BaCaZr2O6 (space group Amm2) | WC (remark: doubtful) | directional harmonic mean hole mass ⟨1/m_h*⟩⁻¹: 1.721 m₀
MoFe3B4 (molybdenum iron boride) (space group No. 6) | PBEsol+DMFT | largest long-lived d-shell local moment in the paramagnetic state: 1.238 μ_B | largest instantaneous d-shell magnetic moment: 2.064 μ_B | QP mass enhancement: 2.658
CrWN2 (space group Cm), -2.25% biaxial strain in the (001) plane, other dimensions held | LDA | theoretical E_g: 0.0 eV
Ni3Sn4 (space group C2/m), +1.5% shear strain between [001] and [010] | r²SCAN | DOS within ~0.2 eV of E_F: 0.388 states/eV per atom | total energy per atom referenced to zero strain: 0.755 meV per atom | τ: 0.930 GPa
Cd2As2O7 (space group No. 2) | rSCAN | effective mass of electrons: 0.30 m₀
HgCoC4N4Se4 (space group No. 82) | TPSS | largest single-site spin moment (m_max): 2.528 μ_B
C5H4N2O3Se2 (space group No. 2) | HSE06+D3 (remark: doubtful) | directional harmonic mean hole mass ⟨1/m_h*⟩⁻¹: 2.979 m₀
PtSSe (space group No. 186) | SCAN | directional harmonic mean hole mass ⟨1/m_h*⟩⁻¹: 0.996 m₀
HfReIr2Co2Al2 (space group No. 115) | PBEsol+DMFT | largest long-lived d-shell local moment in the paramagnetic state: 0.339 μ_B | largest instantaneous d-shell magnetic moment: 1.451 μ_B | QP mass enhancement: 1.294
Fe6Ga2N (iron gallium nitride) (space group No. 225) | PBEsol | largest single-site spin moment (m_max): 1.519 μ_B
Ge3Si3N8 (space group No. 146) | LDA | effective mass of electrons: 0.47 m₀
LaY2Co2B2O3 (space group No. 139) | PBEsol | ρ_calc: 6.829 g cm⁻³ | avg. NN distance r_NN: 2.026 Å | cell length a: 3.507 Å | lattice parameter c: 19.94 Å | average distance from the O site to its first coordination shell: 2.322 Å
HgS (mercury sulfide) (space group No. 62) | r2SCAN+D3(BJ) | directional harmonic mean hole mass ⟨1/m_h*⟩⁻¹: 0.764 m₀
intermetallic CrMg6 (space group No. 225) | PET-OMat-S (machine-learned potential) (remark: not the ground state) | bulk modulus K: 35 GPa
YAuTe2 (space group R-3m) | PET-MAD-S 1.6 (machine-learned potential) | V/N: 28 Å³/atom
ZnV2O4 (space group I41/amd) | MS-B86bl | DOS within ~0.4 eV of E_F: 0.424 states/eV per atom | largest single-site spin moment (m_max): 1.734 μ_B [measured: ordered moment = 0.65 μB (for V, 1.8 K, neutron powder diffraction)]
intermetallic MgY2 (space group No. 139) | SevenNet-0 (machine-learned potential) | V/N: 29 Å³/atom
Zr3AlC (space group Pm-3m) | PET-OMat-S (machine-learned potential) | bulk modulus K: 132 GPa
intermetallic MnNiPt6 (space group No. 139) | PBEsol+SOC | DOS within ~0.2 eV of E_F: 1.176 states/eV per atom | largest single-site spin moment (m_max): 3.431 μ_B | maximum absolute site-resolved orbital moment m_orb: 0.054 μ_B
orthorhombic perovskite SrMoO3 (space group No. 74) | PET-OMat-S (machine-learned potential) | V/N: 13 Å³/atom
rock-salt YTe (space group Fm-3m) | r²SCAN | ρ_calc: 6.138 g cm⁻³ | avg. NN distance r_NN: 3.082 Å | cell length a: 6.165 Å | average nearest-neighbor distance at the 6-coordinate Te site: 3.082 Å [measured: a = 6.093 Å]
CdAl7 (space group Fm-3m) | PBEsol (remark: without LO-TO splitting) | top zone-centre optical mode: 306 cm^-1
Ti6Ga2N (titanium gallium nitride) (space group No. 225) | r²SCAN | ρ_calc: 5.490 g cm⁻³ | avg. NN distance r_NN: 2.251 Å | cell length a: 8.108 Å | average nearest-neighbor distance at the 6-coordinate N site: 2.075 Å
HfS2 (hafnium sulfide), two-dimensional crystal | HSE06 | electron affinity (EA): 4.8 eV
intermetallic BaHgZn2 (space group No. 160), on the lattice of BaMgZn2 | r2SCAN+SOC | DOS within ~0.2 eV of E_F: 0.697 states/eV per atom | average band velocity magnitude at E_F: 4.523 10⁵ m/s
Fe5CoRh2 (space group P4/mmm) | HSE06 | DOS within ~0.4 eV of E_F: 0.197 states/eV per atom | spin polarisation near the Fermi level: -3.06 % | largest single-site spin moment (m_max): 3.369 μ_B
Sr2CaI6 (strontium calcium iodide) (space group No. 12) | rev-vdW-DF2 | theoretical E_g: 3.4 eV
Mg2ZrPbO6 (magnesium zirconium lead oxide) (space group No. 146), +2% biaxial strain in the (0001) plane | HSE06 | effective mass of electrons: 0.55 m₀
CuGePS (space group No. 160), +4.5% shear strain between [0001] and [1-100] | r²SCAN | DOS within ~0.2 eV of E_F: 0.043 states/eV per atom | total energy per atom referenced to zero strain: 5.075 meV per atom | τ: 1.906 GPa
Fe2AlB2 (iron aluminum boride) (space group No. 65), +5.4% shear strain between [100] and [001] | PBEsol+SOC | DOS within ~0.2 eV of E_F: 0.515 states/eV per atom | largest single-site spin moment (m_max): 1.202 μ_B | maximum absolute site-resolved orbital moment m_orb: 0.005 μ_B [measured: Fe2AlB2 (Cmmm): ordered moment = 1.3 μB (for Fe, at 8 K, by neutron diffraction, on a powder)]
Mn2Rh3Sb (manganese rhodium antimonide) (space group No. 164) | HSE06 | theoretical E_g: 0.0 eV
KHBr2 (space group No. 166) | BEEF-vdW | ΔH_f: -1.1 eV/atom